crystal, space group, system, lab value, functional, remark, result
tetragonal In2AlSb3, I-4m2, -, -, PBE, doubtful, "c44 27.18 GPa; ν_VRH 0.277; Vickers hardness H_V from an empirical formula 3.124 GPa; speed of sound (longitudinal, polycrystalline) 3.652 km s⁻¹; aggregate shear-wave velocity V_S 2.030 km s⁻¹; Debye temperature derived from elastic moduli 207.2 K"
monoclinic RbCrSn3O8, Cm, -, -, PBE+U, -, maximum local spin moment 2.960 μ_B
Ti2CuZnSi4, P-4m2, -, -, PBEsol, -, volume 13.6 Å3/atom
orthorhombic iridium monosilicide, -, -, "formation enthalpy -128.8 kJ/mol (powder, high-temperature direct synthesis calorimetry)", r²SCAN+rVV10, doubtful: it includes the strain energy of another functional's geometry, enthalpy of formation -0.74 eV atom⁻¹
Ag2CO3, C2/m, -, -, PBE, -, average electron effective mass 0.51 m₀
monoclinic S2SiO6, P2_1/c, at the lattice parameters of Se2SiO6, -, LDA, -, average electron effective mass 0.68 m₀
orthorhombic HFeO2, Pmn2_1, strained +2.25% in shear between [100] and [001], -, LDA, -, magnetization M 0.25 μB per atom
orthorhombic zirconia (ZrO2), Pbca, -, ZrO2 (P21/c): band gap 5.5 eV, HSEsol, -, calculated E_gap 5.32 eV
bcc copper, -, -, Cu (Fm-3m): volume 11.81 Å³/atom (diffraction), PET-MAD-S 1.6 (machine-learned potential), -, volume 11.5 Å3/atom
BiSbS2I2, Pmn21, +1.5% uniaxial strain along [100], -, GW (G0W0@PBE), -, "calculated direct gap E_g,dir 2.267 eV"
orthorhombic TaWCN, Pmm2, -1.5% axial strain in the [001] direction, -, PBE, -, longest Ta bond length in the first coordination shell 2.243 Å; ⟨ε_⊥⟩ 0.339 %
SnGeBi4Se4Te4, -, sheet, -, HSE06@PBE, "doubtful: the step to a band edge, which was taken from another method's bands, may not hold here", valence band maximum below the vacuum level 4.94 eV
CuPt-ordered In0.5Ga0.5P, -, "+2% (0001) biaxial strain, out-of-plane dimension fixed", -, PBE, -, avg. NN distance r_NN 2.461 Å; shortest center-to-vertex distance in the Ga coordination polyhedron 2.393 Å; longest Ga bond length in the first coordination shell 2.497 Å
rhombohedral Gd2Sm7Co6, R-3, -, -, PBE+U, -, enthalpy of formation -0.10 eV atom⁻¹
α-lithium aluminate, R-3m, -0.5% axial strain in the [0001] direction, unstrained LiAlO2 (P41212): volume 10.52 Å³/atom (diffraction), rigid-ion Morse (force field), -, volume 7.9 Å3/atom
PbSnSe2, Pmm2, -, -, CHGNet 0.3.0 (machine-learned potential), doubtful, volume 28.9 Å3/atom
wurtzite indium nitride, -, biaxially strained by -1.5% in the (0001) plane, "InN (F-43m): highest zone-centre phonon 457 cm⁻¹ (film, Raman scattering)", GFN1-xTB (tight binding), without LO-TO splitting, highest Γ-point phonon frequency 440 cm-1
sanmartinite (zinc tungstate), -, -, -, PBE, doubtful, direction-averaged hole mass m_h (harmonic mean) 1.727 m₀
cubic Pd3Hg, Pm-3m, -, -, PBE, -, density of states N(E) averaged over approximately E_F ± 0.2 eV 1.055 states/eV per atom; average v_F 3.299 10⁵ m/s; isotropic shear modulus μ (Hill approximation) 33.33 GPa; Young's modulus (Voigt–Reuss–Hill average) 92.72 GPa; c11 163.6 GPa; c12 131.2 GPa
orthorhombic Sc2ZrAs2Se2, Pmmm, biaxially strained by +2% in the (001) plane, -, LDA, -, volume 21.9 Å3/atom
rhombohedral Co4NiSi10, R-3m, "+2.4% (10-10) biaxial strain, out-of-plane dimension fixed", -, GFN1-xTB (tight binding), -, E_strain 15.18 meV atom⁻¹; avg. in-plane stress (+ = tension) 6.718 GPa
rhombohedral GaBAs2, R3m, -, -, WC, -, "calculated direct gap E_g,dir 0.325 eV"
Zr2AlC MAX phase, P63/mmc, +1% uniaxial strain along [0001], -, LAK, -, density of states N(E) averaged over approximately E_F ± 0.2 eV 0.303 states/eV per atom
Ba2ZrSnO6, P4/mmm, -, -, rigid-ion Morse (force field), without LO-TO splitting, highest Γ-point phonon frequency 846 cm-1
monoclinic Mn3CoB4, Pm, -, -, PBEsol, -, density of states N(E) averaged over approximately E_F ± 0.2 eV 0.557 states/eV per atom; degree of spin polarisation around E_F -18.58 %; maximum local spin moment 1.796 μ_B
monoclinic Zn2GaAl3O8, Cm, -1% axial strain in the [001] direction, -, PBE, -, "calculated direct gap E_g,dir 2.184 eV"
trigonal PdNi3GeSi, P3m1, -, -, r²SCAN, -, density of states N(E) averaged over approximately E_F ± 0.2 eV 0.531 states/eV per atom
monoclinic Cd5ZnSSe5, Cm, -, -, r²SCAN, -, shortest center-to-vertex distance in the Zn coordination polyhedron 2.454 Å; longest Zn bond length in the first coordination shell 2.518 Å
monoclinic RuVO4, P2_1/c, -, -, PBEsol, -, V-site bond length averaged over the 6 nearest neighbours 1.928 Å
orthorhombic chromium sulfide bromide (CrSBr), Pmmn, FM, "CrSBr (Pmmn): optical gap 1.34 eV (295 K, exciton resonance from polarised reflectance)", HSE06, -, calculated E_gap 1.86 eV
trigonal TiMoS2Se2, P3m1, -1.5% axial strain in the [1-100] direction, -, PBE, doubtful, density of states N(E) averaged over approximately E_F ± 0.2 eV 0.213 states/eV per atom
hexagonal Mg2ZnO3, P-6m2, biaxially strained by +0.5% in the (0001) plane, -, PBE, -, average electron effective mass 0.29 m₀